1. HgCdSe2 (space group P3m1): PBEsol arithmetic mean of the Voigt and Reuss shear moduli 14.06 GPa, E_Hill 38.67 GPa, c11 71.74 GPa, c12 45.32 GPa, c13 37.05 GPa, c33 81.25 GPa
2. zinc-blende SiGe (space group F-43m): Tersoff (force field) arithmetic mean of the Voigt and Reuss shear moduli 56.96 GPa, E_Hill 140.1 GPa, energy per atom referenced to the Imm2 structure 1.12 meV/atom
3. CoCu2Ni (space group Cmmm, No. 65): PET-OMat-S (machine-learned potential) arithmetic mean of the Voigt and Reuss shear moduli 62.26 GPa, E_Hill 166.3 GPa, Hill-averaged Poisson ratio 0.336, isotropic aggregate VP 5.293 km/s, speed of sound (shear waves, polycrystal) 2.631 km/s, Debye temperature (elastic) 391.8 K
4. Cr2F5 (space group C2/c, No. 15): PBE arithmetic mean of the Voigt and Reuss shear moduli 28.83 GPa, E_Hill 70.29 GPa, largest single-site spin moment (m_max) 2.973 μ_B; vs measured: ordered moment 2.66 μB (for Cr, 2 K, neutron powder diffraction)
5. MoFe2Al (space group Fm-3m), on the lattice of CrFe2Al: SevenNet-l3i5 (machine-learned potential) arithmetic mean of the Voigt and Reuss shear moduli 64.70 GPa, E_Hill 180.7 GPa, c11 349.5 GPa, c12 261.2 GPa, c44 83.63 GPa, Hill-averaged Poisson ratio 0.396
6. Fe2CoPd (space group P4mm): MACE-MPA-0 (machine-learned potential) arithmetic mean of the Voigt and Reuss shear moduli 65.97 GPa, E_Hill 175.1 GPa, c11 243.6 GPa, c12 96.18 GPa, c13 158.3 GPa, c33 211.7 GPa
7. La2CoGeO6 (space group P4/mmm, No. 123): MACE-MPA-0 (machine-learned potential) arithmetic mean of the Voigt and Reuss shear moduli 66.83 GPa, E_Hill 177.7 GPa, c11 272.7 GPa, c12 118.7 GPa, c13 125.5 GPa, c33 275.8 GPa
8. PdPt3Si4 (space group Pm, No. 6): PET-OMat-S (machine-learned potential) arithmetic mean of the Voigt and Reuss shear moduli 47.13 GPa, E_Hill 129.2 GPa
9. In2AlN3 (space group P3m1): PBEsol arithmetic mean of the Voigt and Reuss shear moduli 64.15 GPa, E_Hill 168.7 GPa, c11 250.4 GPa, c12 101.4 GPa, c13 88.17 GPa
10. fcc Ir: PET-MAD-S 1.6 (machine-learned potential) arithmetic mean of the Voigt and Reuss shear moduli 181.9 GPa, E_Hill 446.6 GPa, c11 474.1 GPa, c12 173.1 GPa, c44 206.3 GPa; vs measured: shear modulus 214 GPa, Young's modulus 510 GPa, C11 580 GPa (fcc, 298 K), C12 242 GPa (single crystal, 300 K), C44 270 GPa (0 K)
11. Ga3As2Sb (space group I-4m2): PET-OMat-S (machine-learned potential) arithmetic mean of the Voigt and Reuss shear moduli 33.23 GPa, E_Hill 82.48 GPa, c11 102.6 GPa, c12 19.62 GPa, c13 37.94 GPa, c33 81.82 GPa
12. LiScO2 (space group R-3m): PBEsol arithmetic mean of the Voigt and Reuss shear moduli 69.63 GPa, E_Hill 173.9 GPa, maximum zone-centre vibrational frequency of the computational cell 568.3 1/cm, Hill-averaged Poisson ratio 0.249, isotropic aggregate VP 7.741 km/s, speed of sound (shear waves, polycrystal) 4.478 km/s